Calculated properties

Compound & Space group & System & Functional & Remark & Result & measured \\
\hline
HgMgZn$_{2}$Te$_{4}$ & Pm & - & WC & - & reciprocal of the direction-averaged inverse hole effective mass 0.188 mₑ; ΔE$_{mix}$ vs. Pmm2 HgZn$_{3}$Te$_{4}$ and Pmm2 HgMg$_{3}$Te$_{4}$ 4.249 meV per atom & - \\
GaAl$_{3}$N$_{3}$Sb & P3m1 & 2D form, 1 layer & r²SCAN+rVV10 & - & enthalpy of formation -1.02 eV/atom & - \\
La$_{3}$RhZn$_{3}$Sn$_{2}$ & P-62m & - & r2SCAN & - & mean density of states in a window of roughly ±0.4 eV centred on E$_{F}$ 0.409 states/eV per atom & - \\
(100)-oriented MgY$_{2}$Ga$_{2}$ surface & P4/mbm & 11.0 Å film & r2SCAN & - & mean density of states in a window of roughly ±0.2 eV centred on E$_{F}$ 0.731 states/eV per atom & - \\
Mg$_{2}$Ge & P-62m & - & PBEsol & - & mean density of states in a window of roughly ±0.2 eV centred on E$_{F}$ 0.237 states/eV per atom & - \\
dittmarite-type KH$_{2}$CoPO$_{5}$ & - & neutral K vacancy defect (Vac$_\text{K}$), 40-atom cell, from the pure elements & r2SCAN & doubtful & E$_{f}$ 3.76 eV & - \\
CoNiAuAgSn$_{4}$ & Cm & - & r2SCAN & - & enthalpy of formation -0.04 eV/atom & - \\
BaTiV2O8 & P-3m1 & (10-10) surface, 9.5 Å film & r2SCAN & - & electron affinity (EA) 4.78 eV & - \\
Cs$_{2}$KAu$_{3}$C$_{6}$ & C2/m & - & r2SCAN & - & average volume per atom 27.8 A^3/atom & - \\
SnGe$_{2}$Se$_{2}$Te & P3m1 & Bi at the Ge position (Bi$_\text{Ge}$) (site 3 of 4), 6.25% Bi & HSE06 & - & calculated largest E$_{g}$ near the Fermi energy 0.370 eV; calculated energy of the lowest unoccupied state relative to the highest occupied state 0.000 eV & - \\
CsHSe & R3m & Sb at the Se position (Sb$_\text{Se}$), 1 in 16 & LDA & - & cell spin magnetic moment 1 μ_B; largest on-site spin moment 0.929 μ_B & - \\
(11-20)-oriented Mn$_{2}$AuC surface & R-3m & 7.2 Å film & HSE06 & doubtful & E$_{vac}$ − E$_{F}$ 4.05 eV & - \\
Pd$_{7}$Cu$_{2}$ & P-31m & Zn at the Cu position (Zn$_\text{Cu}$), 16.7% Zn & r2SCAN & - & mean density of states in a window of roughly ±0.4 eV centred on E$_{F}$ 1.099 states/eV per atom & - \\
(110)-oriented Ru$_{2}$RhNi$_{2}$Al$_{5}$ surface & P4mm & 8.4 Å film & PBEsol & - & E$_{vac}$ − E$_{F}$ 4.83 eV & - \\
Pb$_{2}$SeTe & P2/m & Sb at the Se position (Sb$_\text{Se}$) (site 2 of 2), 1 in 6 & MS0 & doubtful: the cells may differ in a second way, such as a distortion that only some of them made, so their differences needn't come from the stated change & calculated largest E$_{g}$ near the Fermi energy 0.535 eV & undoped PbSe0.5Te0.5 (alloy, Fm-3m): band gap = 0.3 eV (300 K, optical gap) \\
Zr$_{5}$NbC$_{5}$ & C2/m & - & SevenNet-0 (machine-learned potential) & - & shear modulus (VRH average) 103.1 GPa; Young's modulus E in the Hill approximation 266.6 GPa; Poisson's ratio (Hill) 0.293; longitudinal wave velocity of the polycrystalline aggregate 7.326 km s⁻¹; v$_{t}$ (polycrystal) 3.961 km s⁻¹; θ$_{D}$ from the mean sound velocity 546.1 K & - \\
MoRh3Al2 & P4/mmm & (110) surface, 6.1 Å film & vdW-DF-cx & - & E$_{vac}$ − E$_{F}$ 4.62 eV & - \\
Mg$_{4}$PtSn & R-3m & - & r2SCAN & - & unit-cell edge length a 4.591 Å; cell parameter along the c axis 22.65 Å & - \\
Na$_{2}$Ti$_{6}$O$_{13}$ & P-1 & Zr at the Ti position (Zr$_\text{Ti}$) (site 2 of 3), 1 in 12 & PBE0 & - & calculated largest E$_{g}$ near the Fermi energy 5.389 eV; calculated energy of the lowest unoccupied state relative to the highest occupied state 5.389 eV & undoped Na2Ti6O13 (C2/m): band gap = 3.5 eV (powder) \\
cubic SrTiO$_{3}$ & - & P at the Ti position (P$_\text{Ti}$), 1 in 8 & HSE06 & - & calculated largest E$_{g}$ near the Fermi energy 3.447 eV; calculated energy of the lowest unoccupied state relative to the highest occupied state 0.000 eV & undoped SrTiO3 (Pm-3m): band gap = 3.2 eV (bulk) \\
CaMg$_{2}$Au$_{2}$ & I4/mmm & Cd at the Mg position (Cd$_\text{Mg}$), 1 in 10 & HSE06 & - & mean density of states in a window of roughly ±0.4 eV centred on E$_{F}$ 0.367 states/eV per atom & - \\
YRu$_{4}$Sn$_{6}$ & I-42m & Bi at the Sn position (Bi$_\text{Sn}$) (site 1 of 2), 1 in 18 & LDA & doubtful: it includes the strain energy of another functional's geometry & energy of substitution 0.45 eV & - \\
TaTcIrAl & F-43m & - & TASK & doubtful: the gap is so narrow that the bands may be crossed or inverted & calculated direct gap E$_{g}$,dir 0.771 eV & - \\
(110)-oriented Mg$_{4}$Rh$_{5}$Zn surface & P4/mmm & 8.7 Å film & r2SCAN & - & mean nearest-neighbour distance 2.616 Å; film thickness (nucleus to nucleus) 6.736 Å; shortest interatomic distance d$_{min}$ 2.526 Å & - \\
(100)-oriented CsSbF$_{4}$ surface & C2 & 11.3 Å film & HSE03 & - & E$_{vac}$ − E$_{VBM}$ 7.42 eV & - \\
Pd$_{7}$Cu$_{4}$In & P-1 & - & SevenNet-0 (machine-learned potential) & - & shear modulus (VRH average) 28.17 GPa; Young's modulus E in the Hill approximation 79.50 GPa; Poisson's ratio (Hill) 0.411; longitudinal wave velocity of the polycrystalline aggregate 4.233 km s⁻¹; v$_{t}$ (polycrystal) 1.645 km s⁻¹; θ$_{D}$ from the mean sound velocity 226.1 K & - \\
(110)-oriented MgScZrIr surface & F-43m & 4.7 Å film & HSE06 & - & calculated VBM–CBM gap 0.00 eV & - \\
AuSb$_{2}$S$_{2}$ & P2$_{1}$/m & 2D form, 1 layer & rVV10 & - & cleavage energy 0.93 J m-2 & - \\
SrSi2-type BaSi$_{2}$ & - & In at the Si position (In$_\text{Si}$), 1 in 16 & r2SCAN & - & calculated energy of the lowest unoccupied state relative to the highest occupied state 0.000 eV & - \\
TiTcCoSn & F-43m & - & MACE-MPA-0 (machine-learned potential) & - & longitudinal wave velocity of the polycrystalline aggregate 5.824 km s⁻¹; v$_{t}$ (polycrystal) 3.088 km s⁻¹; θ$_{D}$ from the mean sound velocity 417.1 K & - \\
(010)-oriented NiV$_{2}$Se$_{4}$ surface & C2/m & 6.7 Å film & r2SCAN & - & E$_{vac}$ − E$_{F}$ 5.09 eV & - \\
Zn3Mo2O9 & P21/m & P substituting for O (site 5 of 7), 1 in 36 & PBEsol & - & energy of substitution 5.19 eV & - \\